DFT results

Within DFT (PBEsol), MgPb3S2Se2 [#25] is found to have a mean atomic volume of 25.2 Å³ per atom.
Ti3W5 [Pmm2] was studied in HSE06 hybrid DFT, where its mean atomic volume equals 16.1 Å³ per atom.
Hf2NiS4 [#8] was studied in r2SCAN meta-GGA, where its mean atomic volume equals 19.0 Å³ per atom.
Within DFT (PBEsol), Co3InN [Pm-3m] is found to have a mean atomic volume of 10.9 Å³ per atom.
ThOsH6 [#166] (at 4 GPa) was studied in PBEsol+SOC, where its mean atomic volume equals 8.0 Å³ per atom.
Sc2YAlO6 [#148] was studied in DFT (PBEsol), where its mean atomic volume equals 11.7 Å³ per atom.
VIrGa [#189] was studied in r2SCAN meta-GGA, where its mean atomic volume equals 14.0 Å³ per atom.
Co3Si2 [#166] was studied in r2SCAN meta-GGA, where its mean atomic volume equals 11.7 Å³ per atom.
Within HSE06 hybrid DFT, Y2CuZnAs2O2 [#115] (+1.6% biaxial strain in the (110) plane) is found to have a mean atomic volume of 17.3 Å³ per atom.
Within r2SCAN meta-GGA, In2AlP2As [P-3m1] is found to have a mean atomic volume of 19.9 Å³ per atom.
fluorite-type gold dialuminide (+2.4% biaxial strain in the (001) plane) was studied in HSE06 hybrid DFT, where its mean atomic volume equals 18.5 Å³ per atom. As measured, unstrained AuAl2 (Fm-3m) has a volume of 18.00 Å³/atom (diffraction).
Ga2AlP3 [#186] was studied in r2SCAN meta-GGA, where its mean atomic volume equals 20.4 Å³ per atom.
Within r2SCAN+D3(BJ)+SOC, Zr2Ti3VO2 [#44] (-1.2% uniaxial strain along [010]) is found to have a mean atomic volume of 14.0 Å³ per atom.
Within r2SCAN+D3(BJ), Cu2VS4 [#111] (+1.6% biaxial strain in the (001) plane) is found to have a mean atomic volume of 20.6 Å³ per atom.
Within r2SCAN meta-GGA, KGaGeSeS3 [#1] is found to have a mean atomic volume of 27.7 Å³ per atom.
TaNbCu3Al3 [P4mm] (+1.5% biaxial strain in the (001) plane) was studied in r2SCAN meta-GGA, where its mean atomic volume equals 14.8 Å³ per atom.
half-Heusler LiZnAs [F-43m] (-1% uniaxial strain along [110]) was studied in DFT (PBEsol), where its mean atomic volume equals 16.8 Å³ per atom.
ordered Sn0.25Ge0.75Te [#221] was studied in DFT (PBEsol), where its mean atomic volume equals 27.0 Å³ per atom.
TaNbC [Cm] was studied in PET-OMAD-S (machine-learned potential), where its mean atomic volume equals 13.7 Å³ per atom.
PdCl4 [I41md] was studied in MS-B86bl (remark: doubtful: it relaxed to a cell whose proportions differ from the given one's by over 8%), where its mean atomic volume equals 25.6 Å³ per atom.
Within DFT-LDA, RbZnAs [#129] is found to have a mean atomic volume of 24.3 Å³ per atom.
Within r2SCAN meta-GGA, PtCu3 [Pm-3m] (-1.2% biaxial strain in the (001) plane) is found to have a mean atomic volume of 12.4 Å³ per atom.
MgScPtZn [#216] was studied in HSE06 hybrid DFT, where its mean atomic volume equals 17.1 Å³ per atom.
Within SCAN+rVV10, CaRu2GeAs [#107] is found to have a mean atomic volume of 17.6 Å³ per atom.
rubidium hexachlorotitanate(IV) [#164] was studied in DFT (PBEsol), where its mean atomic volume equals 26.6 Å³ per atom. Experimentally, Rb2TiCl6 (Fm-3m) has a volume of 27.13 Å³/atom (diffraction).
Ta2Te3Se [P-3m1] was studied in rVV10, where its mean atomic volume equals 27.0 Å³ per atom.
Within PET-OMat-S (machine-learned potential), Cd2Zn2STe3 [#6] is found to have a mean atomic volume of 30.3 Å³ per atom.
Sc2ZrN3 [Immm] (-1.5% uniaxial strain along [010]) was studied in DFT-LDA, where its mean atomic volume equals 11.0 Å³ per atom.
InSBr [Pmn21] was studied in r2SCAN+D4, where its mean atomic volume equals 29.5 Å³ per atom.
Mg4P2O [#139] was studied in TPSS, where its mean atomic volume equals 15.7 Å³ per atom.
Within r2SCAN meta-GGA, KNaSbH [#156] is found to have a mean atomic volume of 29.3 Å³ per atom.
Within rVV10, Ba2ZnO2Br2 [C2/m] is found to have a mean atomic volume of 25.2 Å³ per atom.